DFT-PBEsol run on Sn₅Ge₃Si₂ [Cm, #8], tin-site antimony (Sb_{Sn}) (next to 4 Sn), substitution level 1/15 (remark: doubtful) finished: density of states within about 0.4 eV of the Fermi level = 0.170 states/eV per atom
DFT-PBEsol run on SrZrNi₄P₄ [C2/m, #12], neutral vacant phosphorus site (Va_{P}) (site 1 of 2), 30-site supercell finished: density of states within about 0.4 eV of the Fermi level = 0.448 states/eV per atom
DFT-PBE run on Cd₁₂Se₉Te₂S [Cm, #8] finished: density = 5.326 g/cm³, mean distance to the nearest neighbour = 2.676 Å, lattice constant a = 16.33 Å, lattice constant b = 13.26 Å, lattice constant c = 7.647 Å, β of the conventional cell = 117.9 °
MACE-MPA-0 (machine-learned potential) run on Zn₂SeTe [R3m, #160], neutral vacant zinc site (Va_{Zn}) (next to 3 Se and 1 Te), 28 atoms per supercell, pure elements as reference finished: formation energy = 1.77 eV
DFT-PBEsol run on MgSnO₂ [P2₁/m, #11], (010)-oriented surface, t_film = 3.5 Å finished: ionization energy = 4.78 eV
DFT (r2SCAN) run on zinc-blende InAs [F-43m, #216], neutral vacant indium site (Va_{In}), 32-atom cell, In-rich growth conditions (remark: doubtful: it includes the strain energy of another functional's geometry) finished: formation energy = 4.33 eV
SevenNet-0 (machine-learned potential) run on NaBiSSe [Pmn2₁, #31] finished: bulk modulus = 34 GPa
revTPSS run on HfSiSe [P4/nmm, #129], (100)-oriented surface, t_film = 3.6 Å (remark: doubtful: it includes the strain energy of another functional's geometry) finished: surface energy = 1.16 J/m2
DFT (r2SCAN) run on Sr2InAl7 [C2], neutral H interstitial, 30-atom cell finished: largest shift of a host atom = 0.226 Å
HSE06@PBE run on 3R-GaSe, two-dimensional (2D) nanosheet, 1-layer slab finished: theoretical smallest direct gap = 2.952 eV; vs lab value: GaSe (R3m): band gap = 2.3 eV (film, doped, 3 layers, 77 K, Scanning tunnelling spectroscopy)
DFT-PBEsol run on Al₅GaN₆ [P31m, #157], (10-10)-oriented surface, t_film = 9.4 Å finished: mean distance to the nearest neighbour = 1.850 Å, distance between the film's outermost nuclei = 7.924 Å, shortest distance between two atoms = 1.789 Å
DFT-PBE run on 3C-SiC, (110)-oriented surface, H-terminated 15.5 Å slab finished: ionization energy = 5.05 eV
DFT (r2SCAN) run on Al3GaN4, sheet finished: electron affinity = 2.19 eV
DFT-PBEsol run on InBi [P4/nmm, #129], (001)-oriented surface, t_film = 9.8 Å finished: surface energy = 0.30 J/m2
DFT (r2SCAN) run on Hf4Te7S, sheet finished: theoretical band gap = 0.21 eV
DFT-PBEsol run on GaAlO3, Zn substituting for Ga in a sheet, 1 in 7 finished: substitution energy = 1.81 eV
PET-OMat-S (machine-learned potential) run on Ni₃Si [Pm-3m, #221], silicon-site tin (Sn_{Si}), substitution level 1/8 finished: substitution energy = 1.40 eV
DFT (r2SCAN) run on ScAlN₂ [P4/mmm, #123], (110)-oriented surface, t_film = 4.3 Å finished: theoretical smallest direct gap = 1.457 eV
PET-OMat-S (machine-learned potential) run on Cd₃HgS₃Se [P3m1, #156], neutral vacant mercury site (Va_{Hg}), 32 atoms per supercell, pure elements as reference finished: formation energy = 2.33 eV
MS2 run on Pt₆Au₅Zn [P-6m2, #187] finished: density of states within about 0.4 eV of the Fermi level = 0.517 states/eV per atom
DFT-PBEsol run on LiSbTe₂ [P-3m1, #164] finished: theoretical smallest direct gap = 0.753 eV
DFT-PBEsol run on β-Y2Si2O7 [C2/m], (110) surface, 5.4 Å film finished: electron affinity = 2.40 eV
PET-OMat-S (machine-learned potential) run on RuCoSi₂ [P2₁, #4] finished: formation energy = -0.59 eV/atom
DFT-PBE run on Sc2YN3 [I4/mmm] finished: theoretical band gap = 0.00 eV